Compound  Symmetry  System  Theory  Result  observed
ordered Si<sub>0.5</sub>Ge<sub>0.125</sub>Sn<sub>0.375</sub>  P2, #3  -1.2% uniaxial strain along [001]  HSE12s  calculated min. direct gap 0.246 eV; total energy per atom referenced to zero strain 1.027 meV/atom; tension-positive uniaxial stress -1.068 GPa  -
wurtzite beryllium monoxide  P6<sub>3</sub>mc, #186  +1.2% uniaxial strain along [1-100]  TASK  calculated min. direct gap 9.810 eV  unstrained BeO (wurtzite, P63mc): band gap 10.6 eV